Simulation summary

When Ru₃NiRh₂Al₆ in Cmmm, orthorhombic is calculated with DFT-PBEsol, the atomic volume is 13.0 Å³ per atom.

We ran DFT-PBEsol on HfRu in Pm-3m, cubic (on the lattice of HfCo) and found that its density of states N(E) averaged over approximately EF ± 0.2 eV is 0.223 states/eV per atom, its mean magnitude of the group velocity on the Fermi surface is 8.417 10⁵ m/s, its arithmetic mean of the Voigt and Reuss shear moduli is 133.5 GPa, its polycrystalline Young's modulus (Hill) is 350.7 GPa, its elastic stiffness constant C11 is 534.2 GPa and its elastic stiffness constant C44 is 115.6 GPa.

We ran DFT-PBEsol on SrPbSn₂O₆ in P4/mmm, tetragonal and found that its effective mass of electrons is 0.23 m_e.

When HfWO4 in Pc (+4.5% shear strain between [001] and [010]) is calculated with DFT (r2SCAN), the mean NN distance is 2.039 angstrom, the shortest W–neighbor distance in the first coordination shell is 1.965 angstrom and the largest W–ligand distance in the first coordination shell is 2.193 angstrom.

When TaWCo₆ in P-6m2, hexagonal is calculated with DFT-PBE, the enthalpy of formation is -0.16 eV per atom.

When KSn4P3O12 in R3c is calculated with DFT-PBE, the cell length a is 10.10 angstrom, the unit-cell edge length c is 25.21 angstrom, the calculated density is 3.578 g/cc, the mean NN distance is 1.737 angstrom, the shortest O–neighbor distance in the first coordination shell is 1.551 angstrom and the largest O–ligand distance in the first coordination shell is 1.560 angstrom. As measured, it has a = 9.734, c = 24.475 Å (293 K, diffraction) and a density of 3.999 g/cm³ (X-ray density, X-ray diffraction).

We ran PBEsol+D3(BJ) on In₂Ga₂As₃Sb in Pm, monoclinic (+2% biaxial strain in the (001) plane) and found that its strain energy is 7.351 meV atom⁻¹ and its mean in-plane stress σ∥ (positive = tensile) is 2.292 GPa.

When SrCa in Pm-3m is calculated with DFT (r2SCAN), the enthalpy of formation is 0.03 eV per atom.

When MgCd₂O₃ in P3m1, trigonal is calculated with r2SCANh, the computed minimum vertical band gap is 1.381 eV.

We ran DFT-PBEsol on ZrNbN₂ in P4/mmm, tetragonal and found that its atomic volume is 11.1 Å³ per atom.

When Mg4In2SbAs in P4/mmm is calculated with revPBE, the enthalpy of formation is -0.13 eV per atom.

When Pb₂ZrSnO₆ in R3m, rhombohedral is calculated with DFT-PBE, the computed minimum vertical band gap is 2.968 eV.